Q: What does PET-MAD-S 1.6 (machine-learned potential) give for Ba3SrAsSbBr2 (space group Pm)?
A: The cell volume per atom is 39.4 Å³ per atom.

Q: What does LDA give for L21 MnPd2In?
A: The cell volume per atom is 15.1 Å³ per atom.

Q: What does EAM (force field) give for Ta3WNi2 (space group Fmm2, no. 42)?
A: The cell volume per atom is 15.0 Å³ per atom.

Task: estimate the LDA result for TiRh2Al (space group P4/mmm, no. 123).
Answer: cell volume per atom 13.6 Å³ per atom

Task: estimate the HSE06+D3 result for TaOI2 (space group C2/m, no. 12).
Answer: cell volume per atom 27.5 Å³ per atom
In the lab, TaOI2 (C2/m) shows a volume of 26.61 Å³/atom (293 K, diffraction).

Task: estimate the r2SCAN+D4 result for Cs5H3F2 (space group C2/m, no. 12).
Answer: cell volume per atom 29.3 Å³ per atom

Q: What does r²SCAN give for ZnNi4AlP (space group P4/mmm, no. 123)?
A: The cell volume per atom is 11.7 Å³ per atom.

Task: estimate the PET-OMAD-S+D3(BJ) (machine-learned potential) result for Sr3BiBr3 (space group Pm-3m, no. 221).
Answer: cell volume per atom 35.8 Å³ per atom